Computed values

Crystal, Space group, System, Method, Remark, Result, experiment
CaTa2O6, C2/m, -, DFT-PBEsol, -, long-wavelength index of refraction (isotropic average) 2.007, -
cubic Ag₄ICl₃, Pm3̄m, -, DFT-PBEsol, -, bulk elastic modulus 54 GPa, -
tetragonal YIn₄N₅, I4̄m2, -, DFT-PBEsol, without LO-TO splitting, highest optical phonon frequency at Γ 586 cm⁻¹, -
monoclinic Nb₂Ru₂CN, Pm, -, PET-OMat-S (machine-learned potential), -, bulk elastic modulus 235 GPa, -
trigonal CoNi₃Pd₂, P3m1, -, LAK, -, electronic DOS in a window of about ±0.2 eV centered on the Fermi energy 0.837 states/eV per atom; spin polarisation in the vicinity of the Fermi level -63.20 %; max. atomic spin moment ms 1.993 μ_B, -
rhombohedral SrLa₂TiO₆, R3̄, -, SevenNet-0 (machine-learned potential), -, elastic stiffness constant C44 30.73 GPa; Voigt-Reuss-Hill Poisson ratio ν_VRH 0.291; longitudinal acoustic velocity (polycrystalline average) 5.119 km s⁻¹; S-wave velocity of the polycrystalline material 2.780 km s⁻¹; Debye temperature from elastic constants 373.2 K, -
cubic In₃Ga, Pm3̄m, using the Mg₃Ga cell parameters, DFT (LDA), -, calculated energy band gap 0.00 eV, -
CrB-type YSi, -, "ε_[010] = -4.5%, uniaxial", CHGNet 0.3.0 (machine-learned potential), -, V/N 21.5 A^3/atom, -
tetragonal Mg₄LaSi₃, P4/mmm, -, DFT-r2SCAN, -, V/N 21.4 A^3/atom, -
Pt5Au, P-62m, on the lattice of Pt5Cu, DFT-PBEsol, -, "electronic DOS in a window of about ±0.2 eV centered on the Fermi energy 1.605 states/eV per atom; direction-averaged Drude plasma frequency 6.122 eV; c-axis Drude plasma frequency 5.526 eV; product of resistivity and electron mean free path, averaged over directions 5.504 10⁻¹⁶ Ω m²; ab-plane ρ × λ 5.253 10⁻¹⁶ Ω m²; bulk resistivity × MFP, c direction 6.086 10⁻¹⁶ Ω m²", -
LaTaO4, Cmc21, -2.4% biaxial strain in the (010) plane, DFT-r2SCAN, -, V/N 13.4 A^3/atom, unstrained LaTaO4 (Cmc21): volume 13.72 Å³/atom (diffraction)
MgCd2STe2, P3m1, -, N12, doubtful, direction-averaged optical dielectric constant 6.988; long-wavelength index of refraction (isotropic average) 2.643, -